Computed values

Compound & Space group & Case & Theory & Remark & Result & experiment \\
\hline
Zr6FeNi & I4/mmm, No. 139 & - & optPBE-vdW & - & net moment 0.1 μB/atom & - \\
Ru4Ni5Pt & Amm2, No. 38 & - & PET-OMat-S (machine-learned potential) & without LO-TO splitting & top optical phonon 250 cm-1 & - \\
RuCoNi2Si8 & R-3m, No. 166 & - & r²SCAN+rVV10 & - & density of states within about 0.4 eV of the Fermi level 0.247 states/eV per atom & - \\
SrMgIn2Ga2 & P-3m1, No. 164 & - & PET-OMat-S (machine-learned potential) & without LO-TO splitting & top optical phonon 176 cm-1 & - \\
C12H28NiP2Se4 & P2_1/c, No. 14 & at 3 GPa & r²SCAN+rVV10 & - & longest distance from P to its first shell of neighbours 1.824 Å; change in volume -14.83 % & - \\
C8H6N2O2Se4 & P-1, No. 2 & ε_biax = +1.6% in the (100) plane & r²SCAN+D3(BJ) & doubtful & mean electron mass 0.86 m_e & - \\
Hf2IrAl5 & C2/m, No. 12 & keeping the Ti2IrAl5 lattice & r²SCAN & - & density of states within about 0.2 eV of the Fermi level 0.382 states/eV per atom & - \\
CH3Br & P2_1/c, No. 14 & - & r²SCAN+D3(BJ) & - & mean electron mass 1.19 m_e & - \\
MgPtNiIn & F-43m, No. 216 & - & rSCAN & - & energy of formation -0.5 eV/atom & - \\
CSe2 & Cmce & at 3 GPa & r²SCAN+D3(BJ) & - & mean electron mass 0.72 m_e & - \\
Sr2CaNi3O6 & Fmmm & - & PBE+U & - & energy of formation -2.0 eV/atom & - \\
CsCdBiBr6 & P312 & - & GGA-PBEsol & - & energy of formation -1.2 eV/atom & - \\
NbWMoS6 & P3m1, No. 156 & - & HSE06+D3(BJ) & - & energy of formation -1.1 eV/atom & - \\
Ca2LaNbO6 & P2_1/c, No. 14 & uniaxially strained by +1% along [001] & GGA-PBEsol & - & mean electron mass 1.12 m_e & - \\
Pt4NiAg & P4/mmm, No. 123 & FM & optB86b-vdW+SOC & - & net moment 0.2 μB/atom & - \\
VCuAl & P4/nmm, No. 129 & ε_biax = -1.5% in the (100) plane & rSCAN & - & computed band gap 0.0 eV & - \\
SrPb2SnTe3S & Pm, No. 6 & uniaxially strained by -1% along [100] & HLE17 & - & hole mass (harmonic mean over directions) 0.214 m_e & - \\
Ba4CaTe5 & R-3m & - & GW (G0W0 from HSE06) & - & computed band gap 2.5 eV & - \\
Gd3MgCd12 & P-6m2 & - & HSE & - & computed band gap 0.0 eV & - \\
C4H10F4GeS2 & P2_1/c, No. 14 & - & HSE06+D3(BJ) & - & volume 10 Å³/atom & volume = 10.28 Å³/atom (120 K, diffraction) \\
Cd4SnSe2Te3 & Imm2, No. 44 & keeping the Pb4SnSe2Te3 lattice & GGA-PBEsol & - & computed band gap 0.0 eV & - \\
ordered Sc0.625Ga0.375N & Cmmm, No. 65 & - & PET-OMat-S (machine-learned potential) & - & energy of formation -1.2 eV/atom & - \\
Na3InCl6 & R3 & at 3 GPa & GGA-PBEsol & - & volume 22 Å³/atom & - \\
C6H2F4 & P2_1/c, No. 14 & - & HSE06+D3(BJ) & - & mean electron mass 2.31 m_e & - \\
MgAu2SiTe4 & I-42m, No. 121 & - & r²SCAN & - & energy of formation -0.3 eV/atom & - \\
RhNi3Pd2 & P4/mmm & - & GGA-PBEsol & - & volume 12 Å³/atom & - \\
NbRu2Zn & Fm-3m, No. 225 & - & HSE & - & density of states within about 0.2 eV of the Fermi level 0.579 states/eV per atom; mean Fermi velocity 5.179 10⁵ m/s & - \\
S & P2_1/c, No. 14 & - & r²SCAN+D3(BJ) & doubtful & hole mass (harmonic mean over directions) 1.591 m_e & - \\
pyrochlore La2Sn2O7 & - & uniaxially strained by -2% along [001] & r²SCAN & - & hole mass (harmonic mean over directions) 0.988 m_e; energy relative to the unstrained cell 3.608 meV/atom; uniaxial stress, positive in tension -4.086 GPa & - \\
L12 TiPt3 & Pm-3m, No. 221 & uniaxially strained by -1% along [001] & MEAM (force field) & - & volume 15 Å³/atom & unstrained TiPt3 (Pm-3m): volume = 14.80 Å³/atom (diffraction) \\
TiHg & P4/nmm, No. 129 & - & MS2 & doubtful: it includes the strain energy of another functional's geometry & energy of formation -0.1 eV/atom & - \\
LiCaBN2 & I-4m2 & - & AM05+U & - & elastic constant C33 94.44 GPa; elastic constant C44 6.25 GPa; Poisson's ratio (Hill average) 0.402; longitudinal speed of sound in a polycrystal 6.692 km/s; transverse speed of sound in a polycrystal 2.707 km/s; elastic Debye temperature 361.7 K & - \\